Computed values

Within DFT (PBEsol), CsRbSnI6 (F-43m, cubic) is found to have a bulk modulus of 12 GPa.
BaPdCdGa2 (P4/nmm, tetragonal) was studied in DFT (PBEsol), where its volume equals 22.4 Å³ per atom.
Within HSE06 hybrid DFT, β-GaSe (P63/mmc) (+2.4% biaxial strain in the (0001) plane) is found to have a calculated band gap of 1.13 eV. Experiment gives unstrained GaSe (P63/mmc) a band gap of 2.0 eV.
Sn2S3Se (Ima2, orthorhombic) (biaxially strained by +1% in the (001) plane) was studied in DFT (PBEsol), where its energy relative to the unstrained cell equals 1.172 meV/atom and its mean in-plane stress, positive in tension equals 0.835 GPa.
V2Mo4FeNi6 (R-3m, rhombohedral) was studied in DFT (PBE), where its lattice constant a equals 4.725 Å and its lattice constant c equals 25.50 Å.
Within SCAN, Pb3SnSeTe3 (P4/mmm, tetragonal) is found to have a volume of 32.4 Å³ per atom.
Al3P3N8 (R-3m, rhombohedral) was studied in DFT (PBE), where its volume equals 8.5 Å³ per atom.
Ta2W3CN4 (P-6m2) (-1% biaxial strain in the (11-20) plane) was studied in r2SCAN meta-GGA, where its volume equals 10.5 Å³ per atom.